Calculated properties

GW (G₀W₀@r2SCAN) gives zircon (ZrSiO4) a calculated widest band gap in the vicinity of the Fermi level of 6.963 eV and a calculated highest occupied to lowest unoccupied eigenvalue gap of 6.963 eV. Measurements on it find a band gap of 7.1 eV (estimate from synchrotron-excited luminescence spectra).
HSE06 predicts that a Si substitutional on Ge (SiGe) (5-fold site) in Na2Cu3Ge4O12 (P-1) (1 in 8) (remark: not the ground state; doubtful: the cells may differ in a second way, such as a distortion that only some of them made, so their differences needn't come from the stated change) has a calculated widest band gap in the vicinity of the Fermi level of 3.602 eV and a calculated highest occupied to lowest unoccupied eigenvalue gap of 3.602 eV.
AM05 gives ordered Y3CuSnSe0.5S6.5 (P3) a calculated widest band gap in the vicinity of the Fermi level of 1.577 eV and a calculated highest occupied to lowest unoccupied eigenvalue gap of 1.577 eV.
PBEsol gives MgSiO3 (Imm2) a calculated widest band gap in the vicinity of the Fermi level of 4.584 eV and a calculated highest occupied to lowest unoccupied eigenvalue gap of 4.584 eV. Measurements on MgSiO3 (enstatite, Pbca) find a band gap of 8.8 eV (300 K, normal-incidence specular reflectance).